First-principles data

When monoclinic ordered Pd<sub>4</sub>Sn<sub>0.5</sub>Ge<sub>0.5</sub> (space group C2/m) is calculated with MACE-MPA-0 (machine-learned potential) (remark: without LO-TO splitting), the top zone-centre optical mode is 232 cm-1.

We ran r²SCAN on B20 MnSi and found that its V/N is 12 A^3/atom. Measurements on it find a volume of 11.84 Å³/atom (diffraction).

When MnCuAl2 (space group P4/mmm) is calculated with DFT-LDA, the magnetic moment per atom is 0.5 μB/atom.

When LaAg2 (space group I4/mmm) is calculated with GGA-PBEsol, the lowest ω<sub>opt</sub>(Γ) (< 0 if imaginary) is 101.6 cm-1.

We ran GAM on Si3Ge3N8 (space group Cc) (remark: doubtful) and found that its hole effective mass m<sub>h</sub>* harmonically averaged over directions is 1.614 m₀.

When tetragonal Pt<sub>5</sub>SnSb (space group P4/mmm) is calculated with PET-OMat-S (machine-learned potential), the E<sub>f</sub> is -0.3 eV/atom.

When CrPdNi4 (space group F-43m) (on the lattice of WPdNi4) is calculated with MS-PBEl, the magnetic moment per atom is 1.0 μB/atom.

When rhombohedral LiCaRuGa<sub>3</sub> (space group R3m) (ε<sub>biax</sub> = +0.75% in the (0001) plane) is calculated with r²SCAN, the density of states within about 0.2 eV of the Fermi energy is 0.589 states/eV per atom, the ΔE vs. the undeformed cell is 0.901 meV per atom and the half-trace of the in-plane stress tensor (compression negative) is 1.062 GPa.

We ran GGA-PBEsol on AgCuCdSiSe4 (space group I-4) and found that its B<sub>0</sub> is 64 GPa.

We ran DFT-LDA on CaCdAg4 (space group F-43m) and found that its density of states within about 0.2 eV of the Fermi energy is 0.524 states/eV per atom.

When tetragonal ordered HgS<sub>0.25</sub>Se<sub>0.25</sub>Te<sub>0.5</sub> (space group P-42m) is calculated with r²SCAN, the density ρ is 7.695 g/cc, the mean nearest-neighbour distance is 2.676 Å, the lattice constant a is 6.327 Å, the unit cell dimension c is 6.300 Å and the average nearest-neighbor distance around Hg (CN = 4) is 2.738 Å.

When orthorhombic ordered In<sub>0.2</sub>Al<sub>0.8</sub>N (space group Imm2) is calculated with GGA-PBEsol, the static dielectric constant is 9.

We ran r²SCAN+rVV10 on triclinic W<sub>3</sub>Te<sub>4</sub>S<sub>2</sub> (space group P1) and found that its hole effective mass m<sub>h</sub>* harmonically averaged over directions is 1.109 m₀, its highest zone-center phonon frequency of the computed cell is 378.6 cm-1 and its mixing energy relative to WS<sub>2</sub> and WTe<sub>2</sub> in the R3m structure is 19.61 meV per atom.

When monoclinic Y<sub>2</sub>C<sub>3</sub>N<sub>6</sub> (space group C2/m) (ε<sub>biax</sub> = +1.2% in the (001) plane) is calculated with LC-ωPBE, the computed band-gap energy is 8.8 eV.

When hexagonal MgScCu (space group P-62m) is calculated with MACE-MPA-0 (machine-learned potential), the B<sub>0</sub> is 64 GPa.

We ran PET-OMAD-S (machine-learned potential) on tetragonal Pb<sub>4</sub>MgS<sub>3</sub>Se<sub>2</sub> (space group I4mm) and found that its lowest ω<sub>opt</sub>(Γ) (< 0 if imaginary) is 20.79 cm-1.

When triclinic Au<sub>2</sub>HPS<sub>4</sub> (space group P1) (ε<sub>biax</sub> = +3% in the (001) plane) is calculated with r²SCAN+D3(BJ), the lowest ω<sub>opt</sub>(Γ) (< 0 if imaginary) is 47.58 cm-1, the average electronic part of the relative permittivity is 5.435 and the directionally averaged long-wavelength refractive index is 2.331.

We ran r²SCAN on monoclinic Y<sub>3</sub>Zr<sub>3</sub>Sb<sub>5</sub>As (space group Cm) and found that its density ρ is 6.442 g/cc, its mean nearest-neighbour distance is 2.868 Å, its lattice constant a is 7.272 Å, its b-axis lattice constant is 12.55 Å, its unit cell dimension c is 7.325 Å and its β (conventional cell) is 109.3 degrees.

When beta-PbO2 (space group P42/mnm) (-2.4% biaxial strain in the (100) plane) is calculated with GGA-PBEsol, the computed E<sub>g</sub>^dir is 0.390 eV.

When Ca3MgO4 (space group Cmmm) (+1.6% uniaxial strain along [001]) is calculated with GGA-PBEsol, the ΔE vs. the undeformed cell is 1.878 meV per atom and the uniaxial stress (+ tensile, − compressive) is 2.972 GPa.

When triclinic Mg<sub>2</sub>Zn<sub>3</sub>CdO<sub>6</sub> (space group P1) is calculated with GGA-PBEsol, the E<sub>f</sub> is -1.8 eV/atom.

When CdZn2SeTe2 (space group I-4m2) is calculated with r²SCAN+SOC, the computed band-gap energy is 1.1 eV.

When tetragonal MgTiZn<sub>6</sub> (space group P4/mmm) is calculated with GGA-PBEsol, the single-crystal elastic constant C33 is 103.0 GPa, the single-crystal elastic constant C44 is 51.61 GPa, the Poisson's ratio (Hill) is 0.324, the longitudinal wave speed c<sub>L</sub> in a polycrystal is 4.579 km s⁻¹, the polycrystalline shear wave velocity is 2.336 km s⁻¹ and the elastic-constant Debye temperature T<sub>D</sub> is 316.6 K.

We ran PET-MAD-S 1.6 (machine-learned potential) on hafnon (HfSiO<sub>4</sub>) (uniaxially strained by -2% along [110]) and found that its V/N is 11 A^3/atom. As measured, unstrained HfSiO4 (I41/amd) has a volume of 10.73 Å³/atom (diffraction).